Calculated properties

HSE06 predicts that Cd2 I1 P1 (I$\bar{4}$2d, No. 122) has a calculated direct gap E$_{g}$^dir of 1.99 eV and a calculated band gap in the presence of spin-orbit coupling of 1.85 eV.
HSE06+D3 gives ilmenite magnesium metastannate a calculated direct gap E$_{g}$^dir of 4.98 eV and a ρ$_{calc}$ of 5.78 g/cc.
HSE06 gives strontium chlorapatite (Sr$_{5}$(PO$_{4}$)$_{3}$Cl) a calculated direct gap E$_{g}$^dir of 7.03 eV.
In experiments on BaTiO3 (P4mm), the smallest direct gap is 3.05 eV (298 K, optical absorption) and the band gap is 3.3 eV (n-type). HSE06 predicts that rhombohedral BaTiO3 (R3m) has a calculated direct gap E$_{g}$^dir of 4.33 eV and a calculated band gap in the presence of spin-orbit coupling of 3.95 eV.
Experiment gives LaWN3 (R3c) a smallest direct gap of 2.2 eV (powder) and a band gap of 1.2 eV (powder). HSE06 gives lanthanum tungsten nitride (Pna2$_{1}$, No. 33) a calculated direct gap E$_{g}$^dir of 1.78 eV, a calculated band gap in the presence of spin-orbit coupling of 1.77 eV, a ρ$_{calc}$ of 9.45 g/cc and a ΔE vs. competing phases of -54 meV/atom.
HSE06 gives Mg3 Se1 Te2 (Cmc2$_{1}$, No. 36) a calculated direct gap E$_{g}$^dir of 3.37 eV and a calculated band gap in the presence of spin-orbit coupling of 3.14 eV.
HSE06 gives Be1 C2 N4 Zn1 (I2$_{1}$2$_{1}$2$_{1}$, No. 24) a calculated direct gap E$_{g}$^dir of 5.52 eV.
Measurements on Hf3N4 (I-43d) find a band gap of 1.8 eV (at an unstated temperature, by x-ray absorption and emission). Measurements on Hf3N4 (cubic Th3P4 type, I-43d) find a band gap of 1.8 eV (nearly direct; spectroscopy combined with theory, soft X-ray spectroscopy). HSE06 gives hafnium(IV) nitride (Fd$\bar{3}$m, No. 227) a calculated direct gap E$_{g}$^dir of 2.10 eV and a calculated band gap in the presence of spin-orbit coupling of 1.94 eV.